First-principles data

Formula; Symmetry; System; Functional; V/N [A^3/atom]; observed
LaYMo2N6; Amm2; -; SevenNet-0 (machine-learned potential); 14.6; -
RbK2CuSe2; I4/mmm, #139; -; DFT (r2SCAN); 38.1; -
BaPt2As; I-42d, #122; [110] axis strained uniaxially by -2%; DFT (PBEsol); 26.9; -
GaAl4PSb4; R3m; +2% biaxial strain in the (0001) plane; MACE-MPA-0 (machine-learned potential); 28.6; -
chalcopyrite CdGeP2; I-42d, #122; -; PET-OMat-S (machine-learned potential); 23.1; volume 22.15 Å³/atom (diffraction)
MgCd2HgTe4; P-42m, #111; external pressure of 1 GPa; MACE-MPA-0 (machine-learned potential); 35.4; -
RbMg4P2As; P4/mmm; +1.2% uniaxial strain along [100]; DFT (PBEsol); 24.8; -
Mg3CdHg2S6; C2/m; -; AM05; 24.3; -